[r2SCAN+D3(BJ)] orthorhombic GaAl5 (space group #65): formation energy = 0.03 eV/atom
[r2SCANh] CdZnSe2 (space group Pmc21): computed band gap = 1.96 eV; vs measured: CdZnSe2 (alloy, F-43m): band gap = 2.1 eV (experimental value quoted from Adachi's 2009 compilation)
[DFT (r2SCAN)] tetragonal ZnNbSc2 (space group #123): density of states within about 0.2 eV of the Fermi level = 0.772 states/eV per atom, mean Fermi velocity = 3.314 10⁵ m/s
[PBE0] ScBiO3 (space group Cc): computed smallest direct gap = 4.941 eV
[hybrid DFT (HSE06)] BaSrS2O8 (space group R-3): elastic Debye temperature = 315.6 K
[hybrid DFT (HSE06)] trigonal Hf3CN2 (space group #164): density of states within about 0.2 eV of the Fermi level = 0.223 states/eV per atom
[DFT (PBEsol)] monoclinic WNb2O8 (space group #8): formation energy = -2.52 eV/atom
[DFT (r2SCAN)] high-pressure rhombohedral KO3Cl: volume = 15.9 Å³/atom; vs measured: KO3Cl (P21/m): volume = 17.05 Å³/atom (diffraction)